First-principles data

Within r2SCAN meta-GGA, RbLiCdTe$_2$ [I$\bar{4}$m2, tetragonal] is found to have a hole effective mass (harmonic mean over directions) of 0.545 m0, a Hill-averaged shear modulus G$_H$ of 10.34 GPa, a Hill-averaged Young's modulus of 26.47 GPa, a C$_{11}$ of 46.63 GPa, a C$_{12}$ of 6.33 GPa and a C$_{13}$ of 10.44 GPa.
IrGa2O6 [Pnnm] was studied in DFT (PBEsol), where its Θ$_D$ (elastic) equals 461.2 K.
Within r2SCAN+rVV10, a substitutional W impurity at the Hf site in HfCo$_2$Ga [P6$_3$/mmc, hexagonal] (25% W substitution) is found to have a density of electronic states g(E) within roughly 0.4 eV on either side of the Fermi level of 0.980 states/eV per atom.
Pd substituting for Cu (site 2 of 2) in Cu3In [I4/mmm] (1 in 24) was studied in HSE06 hybrid DFT, where its substitution energy equals -1.09 eV.
A neutral N vacancy (site 3 of 4) in Ga$_3$N$_2$As [P3m1, trigonal] (36-atom supercell) was studied in HISS, where its density of electronic states g(E) within roughly 0.4 eV on either side of the Fermi level equals 0.109 states/eV per atom.
Within WC, Co$_6$ZrSi$_4$ [P$\bar{6}$m2, hexagonal] is found to have a density of electronic states g(E) within roughly 0.4 eV on either side of the Fermi level of 0.648 states/eV per atom.
Within revTPSS, a substitutional Pb impurity at the Pt site in Pt$_2$Si$_3$ [P6$_3$/mmc, hexagonal] (25% Pb substitution) is found to have a density of electronic states g(E) within roughly 0.4 eV on either side of the Fermi level of 0.298 states/eV per atom.
MoReS$_2$Te$_2$ [P3m1, trigonal] was studied in HSE06+D3(BJ), where its density of electronic states g(E) within roughly 0.4 eV on either side of the Fermi level equals 0.361 states/eV per atom.
a La$_4$HfAs$_5$(110) slab [I4, tetragonal] (13.3 Å thick film) was studied in r2SCAN+SOC, where its work function φ equals 2.63 eV.
a Hf$_2$PdH$_2$(101) slab [I4/mmm, tetragonal] (6.1 Å thick film) was studied in HSE06 hybrid DFT (remark: doubtful: it includes the strain energy of another functional's geometry), where its surface formation energy equals 1.90 J m-2.
A sheet of ordered HfS$_{1.5}$Te$_{0.5}$ [C2/m, monoclinic] (2-layer-thick film) was studied in HSE06+D3, where its calculated energy gap equals 0.56 eV.
Within WC, CrFe2AlB4 [Pmmm] is found to have a density of electronic states g(E) within roughly 0.4 eV on either side of the Fermi level of 0.507 states/eV per atom, a spin polarisation near the Fermi level of 3.24 % and a maximum local spin moment of 1.290 μ_B.
Within rMS-RPBEl, a neutral Ga vacancy (site 4 of 7) in Ga7N2P2As3 [P1] (28-atom cell, from the pure elements) (remark: doubtful: it includes the strain energy of another functional's geometry) is found to have a formation energy E$_f$ of 2.64 eV.
A substitutional Ba impurity at the Rb site in RbTlBr$_3$ [R$\bar{3}$, rhombohedral] (1-in-6 replacement) was studied in r2SCAN meta-GGA, where its a-axis lattice constant equals 8.386 Å, its unit-cell edge length c equals 19.41 Å, its avg. dopant–NN distance (6 neighbors) equals 3.294 Å and its ΔV/V (per-atom volumes) equals 2.298 %.
Within r2SCAN meta-GGA, a neutral vanadium vacancy in VCrB$_2$ [Amm2, orthorhombic] (28-atom supercell) is found to have an average outward relaxation of the first-neighbor shell around the defect of -0.050 Å and a largest displacement of a host atom of 0.055 Å.
Within DFT (PBEsol), a (110) film of TiRh$_8$ (t$_{film}$ ≈ 11 Å, surface ∥ parent {100}_cubic, outermost Rh → Ru) is found to have a density of electronic states g(E) within roughly 0.2 eV on either side of the Fermi level of 1.400 states/eV per atom.
A neutral Ni vacancy (site 3 of 3) in Ni5ZnAl2 [Cmmm] (32-atom cell, from the pure elements) was studied in r2SCAN meta-GGA, where its formation energy E$_f$ equals 1.54 eV.
Within EAM (force field), Co$_4$Pt$_5$Cu [P4/mmm, tetragonal] is found to have a Hill-averaged shear modulus G$_H$ of 63.89 GPa, a Hill-averaged Young's modulus of 175.2 GPa, a C$_{11}$ of 332.1 GPa, a C$_{12}$ of 158.2 GPa, a C$_{13}$ of 203.9 GPa and a C$_{33}$ of 252.4 GPa.
Within r2SCAN meta-GGA, a K$_2$HgCl$_4$(001) slab [C2/m, monoclinic] (13.8 Å thick film) is found to have a CBM depth below vacuum of 2.95 eV.
A sheet of Ag$_2$HfCl$_6$ [P$\bar{3}$1m, trigonal] (layer number N = 1) was studied in rVV10, where its cleaving energy equals 0.23 J m-2.
As measured, Mo2Ga2C (P63/mmc) has a bulk modulus of 139 GPa (synchrotron X-ray diffraction in a diamond anvil cell). Mo2Ga2C [P63/mmc] was studied in PET-MAD-S 1.6 (machine-learned potential), where its bulk modulus B$_0$ equals 158 GPa.
Within DFT-LDA, the (10-10) surface of Sc3O [R-3c] (6.4 Å film) (remark: doubtful: it includes the strain energy of another functional's geometry) is found to have a surface formation energy of 1.46 J m-2.
Experiment gives bulk Nb5Se4 (I4/m) a band gap of 0 eV (a metal, no gap). a Nb$_5$Se$_4$(110) slab [I4/m, tetragonal] (20.9 Å thick film) was studied in HSE03, where its calculated energy gap equals 0.00 eV.
Within SevenNet-l3i5 (machine-learned potential), GdDyV$_2$O$_8$ [I$\bar{4}$m2, tetragonal] is found to have a bulk modulus B$_0$ of 124 GPa.
Within PET-MAD-S 1.6+D3(BJ) (machine-learned potential), ordered SrAg$_2$Te$_{1.5}$S$_{0.5}$ [Amm2, orthorhombic] (remark: doubtful: the cell and its end members may not have kept one structure) is found to have a mixing enthalpy with respect to I4/mmm SrAg$_2$Te$_2$ and I4/mmm SrAg$_2$S$_2$ of 22.32 meV atom⁻¹.
A substitutional Co impurity at the Ru site in RuCuAl$_4$ [I4/mmm, tetragonal] (1-in-4 replacement) was studied in r2SCAN meta-GGA, where its a-axis lattice constant equals 5.990 Å, its unit-cell edge length c equals 5.392 Å, its avg. dopant–NN distance (10 neighbors) equals 2.507 Å and its ΔV/V (per-atom volumes) equals -1.663 %.
Within HSE06 hybrid DFT, an Y$_4$Al$_2$O(100) slab [I4/mmm, tetragonal] (6.8 Å thick film) is found to have a density of electronic states g(E) within roughly 0.2 eV on either side of the Fermi level of 0.705 states/eV per atom.
A neutral Cs vacancy in CsKSe$_5$ [Cm, monoclinic] (28-atom supercell, referenced to the pure elements) was studied in HSE06 hybrid DFT (remark: doubtful: it includes the strain energy of another functional's geometry), where its formation energy E$_f$ equals 2.94 eV.
A neutral Sb vacancy in Ge$_2$SbS$_3$ [P$\bar{1}$, triclinic] (36-atom supercell) was studied in HISS, where its density of electronic states g(E) within roughly 0.4 eV on either side of the Fermi level equals 0.160 states/eV per atom.
AcZnAsO [P4/nmm] was studied in DFT (PBEsol), where its C$_{33}$ equals 89.63 GPa, its C$_{44}$ equals 29.24 GPa, its Voigt-Reuss-Hill Poisson ratio ν$_{VRH}$ equals 0.278, its polycrystalline longitudinal elastic wave velocity v$_l$ equals 3.882 km/s, its transverse elastic wave velocity in the polycrystal equals 2.154 km/s and its Θ$_D$ (elastic) equals 264.6 K.
A neutral Au-on-Cu antisite in Au$_4$Cu [C2/m, monoclinic] (30-atom host supercell, Au-rich regime) was studied in HSE06 hybrid DFT (remark: doubtful: it includes the strain energy of another functional's geometry), where its formation energy E$_f$ equals 0.17 eV.
MgCdZn$_4$O$_6$ [Cmmm, orthorhombic] was studied in MACE-MPA-0 (machine-learned potential), where its transverse elastic wave velocity in the polycrystal equals 3.076 km/s and its Θ$_D$ (elastic) equals 465.0 K.